formula	space group	system	functional	remark	result	expt.
orthorhombic CuCrVS<sub>4</sub>	Imma, orthorhombic	-	r²SCAN+SOC	-	magnetic anisotropy constant 0.016 MJ/m³; magnetic anisotropy energy 0.0061 meV per magnetic atom; magnetic anisotropy field 0.10 T; magnetic hardness parameter 0.36; bound on the energy product 24 kJ/m³	-
cubic CaS(100)/tetragonal FeGa<sub>3</sub>(001)	-	-	r²SCAN+rVV10	-	work of separation 0.49 J/m²; shortest distance across 2.45 Å; interface dipole -0.58 eV	-
MgZr2	I4/mmm	-	r²SCAN	-	electrons outside the atoms per formula unit 0.10	-
cubic Si(111)/trigonal CaIr<sub>2</sub>P<sub>2</sub>(0001) heterointerface	-	-	r²SCAN+rVV10 with HSE06 band edges	this method missed its lab check	conduction offset (film less substrate) 0.13 eV	-
rhombohedral Na<sub>4</sub>UPu<sub>3</sub>S<sub>8</sub>	R-3m, rhombohedral	-	r²SCAN	-	cohesive energy 4.60 eV/atom; density 5.73 g/cm³	-
monoclinic AgMnO<sub>4</sub>	P2<sub>1</sub>/c, monoclinic	-	HSE06+SOC	-	undoped carriers of each sign (600 K) 6.7e+14 per cm³	-
Mn3ZnGa2	P4/mmm	-	r²SCAN	-	energy above hull 26 meV/atom	-
tetragonal Sr<sub>5</sub>Te<sub>4</sub>S	I4/mmm, tetragonal	-	HSE06+SOC	-	undoped conductivity over relaxation time (900 K) 9e-06 ×10¹⁸ per Ω m s	-
tetragonal FeCoRh	I4mm, tetragonal	-	r²SCAN+SOC	-	orbital moments (spins along c, Fe) 0.055 μB; orbital moments (spins along c, Rh) 0.060 μB; orbital moments (spins along a, Fe) 0.055 μB; orbital moments (spins along a, Rh) 0.068 μB	-
interface between Mo(110) and LaScO<sub>3</sub>(010) (orthorhombic perovskite type)	-	-	r²SCAN+rVV10	-	spacing 1.63 Å	-
cubic PrHg(110) contact to rhombohedral GeSb<sub>2</sub>Te<sub>4</sub>(0001)	-	-	r²SCAN+rVV10 with HSE06 band edges	this method failed a lab check: a barrier's change between two metals on one substrate; 4f levels left out	electron barrier -0.09 eV; hole barrier 0.21 eV	-
tetragonal Nb<sub>5</sub>Au<sub>4</sub>Si<sub>4</sub>	I4/m, tetragonal	197Au Mössbauer spectrum	r²SCAN	-	quadrupole splitting (Au) -0.87 mm/s; field gradient Vzz (Au) -8.23 ×10²¹ V/m²; field gradient's asymmetry (Au) 0.04	-
monoclinic SmHoCl<sub>3</sub>	C2/m, monoclinic	-	r²SCAN+rVV10 shifted to the HSE06 gap	-	direct absorption at 589 nm 27 per μm	-
triclinic Hf<sub>2</sub>ON<sub>2</sub>	P1, triclinic	S<sub>N</sub> defect, Wyck. 1a, frac. coords. 0.5 0.26 0.03, most defect-favoring growth limit	r²SCAN with HSE06 band edges	-	formation energy with Fermi level at valence band top (charge +1) 0.27 eV; formation energy with Fermi level at valence band top (charge -1) 6.07 eV	-
monoclinic MnNi<sub>3</sub>Cu<sub>4</sub>	C2/m, monoclinic	-	r²SCAN+SOC	-	orbital moments (spins along [0.23 −0.75 1], Mn) 0.018 μB; orbital moments (spins along [0.03 1 0.25], Mn) 0.017 μB	-
Si	-	Sn<sub>Si</sub>-In<sub>Si</sub> pair	HSE	-	binding energy (positive if they attract) (Fermi level at the valence band's top) 0.11 eV; binding energy (positive if they attract) (Fermi level at mid-gap) -0.12 eV; binding energy (positive if they attract) (Fermi level at the conduction band's bottom) -0.12 eV; binding energy (positive if they attract) (between neutral defects) 0.11 eV	-
hexagonal SrSnSi<sub>3</sub>O<sub>9</sub>	P-6c2, hexagonal	Sb<sub>Sn</sub> defect, growth conditions giving the lowest defect formation energy	r²SCAN with HSE06 band edges	-	formation energy with Fermi level in mid gap -0.10 eV	-
monoclinic CuCr<sub>3</sub>O<sub>8</sub>	C2/m, monoclinic	-	HSE	-	sizes of the largest moments within atomic spheres (Cr) 2.41 μB; sizes of the largest moments within atomic spheres (Cu) 0.65 μB; sizes of the largest moments within atomic spheres (O) 0.10 μB	-
tetragonal BaMg<sub>4</sub>Ge<sub>3</sub>	P4/mmm, tetragonal	-	r²SCAN+SOC	The undoped crystal's own electrons and holes change the coefficient by 10 μV/K or more up to 10²⁰ per cm³ at 300 K, up to 10²¹ at 600 K and up to 10²¹ at 900 K, and the second set's often at heavier doping and lower temperature too. Those values hang on the overlap, and on giving electrons and holes the same relaxation time. r2SCAN can close a real gap. HSE06 gives these bands no gap	undoped Seebeck coefficient (c, 900 K) 16 μV/K	-
tetragonal YNbO<sub>4</sub>	-	-	r²SCAN with HSE06 band edges	only lower bounds	n type limit below conduction band 0.60 eV	-
a-Al<sub>3</sub>NO<sub>3</sub>	-	Cu<sub>i</sub> defect, avg. over sites	HSE	this method failed its lab check in oxides; a learned potential made the glass	transition level above valence band (+1/-1) 3.73 eV; transition level below conduction band (+1/-1) 0.84 eV	-
trigonal Y<sub>2</sub>VGa<sub>6</sub>	P-3m1, trigonal	-	r²SCAN+SOC	-	orbital moments (spins along [0.50 1 0.03], V) -0.049 μB; orbital moments (spins along [−0.02 −0.04 1], V) -0.046 μB	-
orthorhombic EuMgSi	Pnma, orthorhombic	-	r²SCAN+U	-	Curie Weiss temperature 3.4 K	Curie-Weiss temperature 14.5 K (by magnetic susceptibility, on a polycrystal)
MnFeIrGa	F-43m	193Ir Mössbauer spectrum	r²SCAN	-	quadrupole splitting (Ir) 0.66 mm/s; field gradient Vzz (Ir) 4.29 ×10²¹ V/m²; field gradient's asymmetry (Ir) 0.00	-
monoclinic Cs<sub>3</sub>BAs<sub>2</sub>	C2/c, monoclinic	-	r²SCAN+SOC	-	undoped conductivity over relaxation time (best conducting, 900 K) 0.00012 ×10¹⁸ per Ω m s; undoped conductivity over relaxation time (second, 900 K) 7.7e-05 ×10¹⁸ per Ω m s; undoped conductivity over relaxation time (third, 900 K) 3.8e-05 ×10¹⁸ per Ω m s	-
tetragonal Cu<sub>2</sub>MgO<sub>4</sub>	I4<sub>1</sub>/a, tetragonal	Mg<sub>Cu</sub> defect, assuming phase equilibrium with the bulk decomposition products	r²SCAN with HSE06 band edges	-	formation energy with Fermi level at valence band top (charge +1) 1.50 eV	-
Y3IrAgAuIn3	P-6	-	r²SCAN	-	field gradient Vzz (Au) 32.1 ×10²¹ V/m²; field gradient's asymmetry (Au) 0.00; quadrupole coupling size (Au) 425 MHz; highest NQR line (Au) 213 MHz	-
tetragonal Ba<sub>2</sub>ZrS<sub>4</sub>(001)/cubic Bi<sub>12</sub>GeO<sub>20</sub>(100) heterointerface	-	-	r²SCAN+rVV10 with HSE06 band edges	this method missed its lab check	conduction offset (film less substrate) -0.89 eV	-
orthorhombic Ba<sub>2</sub>CaBi<sub>2</sub>	Cmc2<sub>1</sub>, orthorhombic	mobile electrons	HSE06+SOC	-	highest power factor over relaxation time (with a coefficient of at least 100 microvolt per K, 300 K) 3.1 ×10¹⁰ W/(m K² s); highest power factor over relaxation time (with a coefficient of at least 100 microvolt per K, 600 K) 9.8 ×10¹⁰ W/(m K² s); highest power factor over relaxation time (with a coefficient of at least 100 microvolt per K, 900 K) 21 ×10¹⁰ W/(m K² s)	-
monoclinic HgInGaCl<sub>4</sub>	C2/m, monoclinic	-	r²SCAN+rVV10	-	field gradient Vzz (Hg) 3.35 ×10²¹ V/m²; field gradient's asymmetry (Hg) 0.46; quadrupole coupling size (Hg) 31.4 MHz; highest NQR line (Hg) 16.2 MHz	-
tetragonal CaPt<sub>2</sub>In<sub>7</sub>	I4/mmm, tetragonal	-	r²SCAN	-	field gradient Vzz (Pt) 1.95 ×10²¹ V/m²; field gradient's asymmetry (Pt) 0.00	-
tetragonal Mn<sub>2</sub>PdPt<sub>9</sub>	P4/mmm, tetragonal	-	r²SCAN+SOC	-	magnetic anisotropy constant -2.34 MJ/m³; magnetic anisotropy energy -1.3 meV per magnetic atom	-